First-principles data

crystal & space group & case & theory & remark & result & expt. \\
\hline
PdNi$_5$ & Cmmm & - & DFT (PBEsol) & - & lowest optical phonon at the zone centre (negative if imaginary) 158.5 cm⁻¹ & - \\
N & P6$_3$/mmc & +4.5% uniaxial strain along [11-20] & rev-vdW-DF2 & - & lowest optical phonon at the zone centre (negative if imaginary) -50.87 cm⁻¹ & - \\
CuSnSb$_2$ & Cmmm & - & DFT-LDA & - & lowest optical phonon at the zone centre (negative if imaginary) 66.82 cm⁻¹ & - \\
HfTaSi$_2$O$_7$ & C2 & - & DFT (r2SCAN) & - & lowest optical phonon at the zone centre (negative if imaginary) 130.1 cm⁻¹ & - \\
Ru$_3$AlNi$_2$ & P3m1 & - & DFT (PBEsol) & - & lowest optical phonon at the zone centre (negative if imaginary) 83.87 cm⁻¹ & - \\
ordered Sc$_{0.5}$In$_{0.25}$Ga$_{0.25}$N & C2/m & - & DFT (PBEsol) & - & lowest optical phonon at the zone centre (negative if imaginary) 114.0 cm⁻¹; mean lattice thermal conductivity at 300 K 5.321 W/(m K); mean lattice thermal conductivity at 300 K with a single isotope of each element 5.327 W/(m K) & - \\
MnCoF$_6$ & R$\bar{3}$ & - & DFT (r2SCAN) & not the ground state & lowest optical phonon at the zone centre (negative if imaginary) 130.3 cm⁻¹ & - \\
CsNbO3 & P4mm & - & DFT (r2SCAN) & - & lowest optical phonon at the zone centre (negative if imaginary) 88.86 cm⁻¹; mean electronic relative permittivity 3.914; long-wavelength refractive index (mean over directions) 1.978; birefringence (extraordinary less ordinary index) -0.252 & - \\
SrCu$_2$Sn$_2$ & C2/m & -1% uniaxial strain along [001] & DFT (PBEsol) & - & lowest optical phonon at the zone centre (negative if imaginary) 92.14 cm⁻¹ & - \\
3R-MoTe2 & R3m & - & rVV10 & - & lowest optical phonon at the zone centre (negative if imaginary) 111.9 cm⁻¹; mean lattice thermal conductivity at 300 K 13.76 W/(m K); lattice thermal conductivity across the c axis at 300 K 19.45 W/(m K); mean lattice thermal conductivity at 300 K with a single isotope of each element 14.55 W/(m K) & MoTe2 (P63/mmc): thermal conductivity 19 W/(m K) (single crystal, in the basal plane, 300 K, beam-offset TDTR) \\
TiNbO$_4$ & I$\bar{4}$m2 & +2% uniaxial strain along [001], other dimensions held & DFT (r2SCAN) & - & lowest optical phonon at the zone centre (negative if imaginary) 59.28 cm⁻¹ & - \\
Mg$_6$NbV$_2$Pb$_3$ & C2/m & on the lattice of Mg6Ti2NbPb3 & MACE-MPA-0 (machine-learned potential) & - & lowest optical phonon at the zone centre (negative if imaginary) 45.49 cm⁻¹ & - \\
Y$_4$S$_2$TeSeH$_4$ & C2/m & - & DFT (PBEsol) & - & lowest optical phonon at the zone centre (negative if imaginary) 99.98 cm⁻¹; mean electronic relative permittivity 9.104; long-wavelength refractive index (mean over directions) 3.017 & - \\
ScBiS$_2$ & C2/c & -0.8% uniaxial strain along [010] & DFT (r2SCAN) & - & lowest optical phonon at the zone centre (negative if imaginary) 10.68 cm⁻¹ & - \\
TaW$_5$ & Cmmm & - & DFT (PBEsol) & - & lowest optical phonon at the zone centre (negative if imaginary) 149.3 cm⁻¹ & - \\
Cd$_3$Be$_2$SSe$_4$ & R3m & - & DFT (r2SCAN) & - & lowest optical phonon at the zone centre (negative if imaginary) 23.35 cm⁻¹ & - \\
LuNbSi & P4/nmm & - & hybrid DFT (HSE06) & - & lowest optical phonon at the zone centre (negative if imaginary) 93.48 cm⁻¹ & - \\
TiCrRu5Ir & No. 38 & external pressure of 12 GPa & DFT (PBEsol) & - & lowest optical phonon at the zone centre (negative if imaginary) 116.1 cm⁻¹ & - \\
Ba$_2$TiGeO$_6$ & Fm$\bar{3}$m & - & DFT-LDA & - & lowest optical phonon at the zone centre (negative if imaginary) 143.4 cm⁻¹ & - \\
ordered AlAs$_{0.6}$Sb$_{0.4}$ & Imm2 & +3% biaxial strain in the (001) plane & DFT (PBEsol) & - & lowest optical phonon at the zone centre (negative if imaginary) 58.16 cm⁻¹; mean lattice thermal conductivity at 300 K 24.48 W/(m K); mean lattice thermal conductivity at 300 K with a single isotope of each element 24.75 W/(m K) & - \\
Ti6Mn3Al2Tl & Cmmm & - & hybrid DFT (HSE06) & - & lowest optical phonon at the zone centre (negative if imaginary) 99.41 cm⁻¹ & - \\
Ba$_2$SrLa$_3$Ca$_6$ & I4mm & -1.5% biaxial strain in the (110) plane & CHGNet 0.3.0 (machine-learned potential) & - & lowest optical phonon at the zone centre (negative if imaginary) 34.54 cm⁻¹ & - \\
BaO$_2$ & Cmcm & - & hybrid DFT (HSE06) & doubtful: it relaxed to a cell whose proportions differ from the given one's by over 8% & lowest optical phonon at the zone centre (negative if imaginary) 93.63 cm⁻¹ & - \\
Zr$_6$CuP$_2$ & P$\bar{6}$2m & - & PET-OMat-S (machine-learned potential) & - & lowest optical phonon at the zone centre (negative if imaginary) 107.1 cm⁻¹ & - \\
Mg2BeS3 & Cc & - & DFT (PBEsol) & - & lowest optical phonon at the zone centre (negative if imaginary) 92.06 cm⁻¹; mean electronic relative permittivity 4.599; long-wavelength refractive index (mean over directions) 2.145 & - \\
SrGeF$_6$ & R$\bar{3}$ & - & hybrid DFT (HSE06) & - & lowest optical phonon at the zone centre (negative if imaginary) 36.76 cm⁻¹ & - \\
FrAgCu$_2$Se$_2$ & C2/m & +2% biaxial strain in the (010) plane & DFT (PBEsol) & - & lowest optical phonon at the zone centre (negative if imaginary) 35.81 cm⁻¹; mean electronic relative permittivity 5.379; long-wavelength refractive index (mean over directions) 2.319 & - \\
MgScPt & Cmcm & -1.5% biaxial strain in the (001) plane & PET-OMat-S (machine-learned potential) & - & lowest optical phonon at the zone centre (negative if imaginary) 72.41 cm⁻¹ & - \\
W$_2$MoSnC$_4$ & P3m1 & - & DFT (PBEsol) & - & lowest optical phonon at the zone centre (negative if imaginary) 59.06 cm⁻¹ & - \\
Zr$_3$Se$_4$Te$_2$ & P$\bar{3}$m1 & on the lattice of Sn3Se4Te2 & r2SCAN+rVV10 & - & lowest optical phonon at the zone centre (negative if imaginary) 18.78 cm⁻¹ & - \\
La2Sc3P4As & Imm2 & +2.4% biaxial strain in the (010) plane, other dimensions held & DFT (r2SCAN) & - & lowest optical phonon at the zone centre (negative if imaginary) 62.95 cm⁻¹ & - \\
ordered Mg$_{0.5}$Zn$_{0.5}$S$_{0.5}$Se$_{0.5}$ & Pmm2 & at 1 GPa & DFT (PBEsol) & - & lowest optical phonon at the zone centre (negative if imaginary) 71.73 cm⁻¹; mean lattice thermal conductivity at 300 K 13.36 W/(m K); mean lattice thermal conductivity at 300 K with a single isotope of each element 14.05 W/(m K) & - \\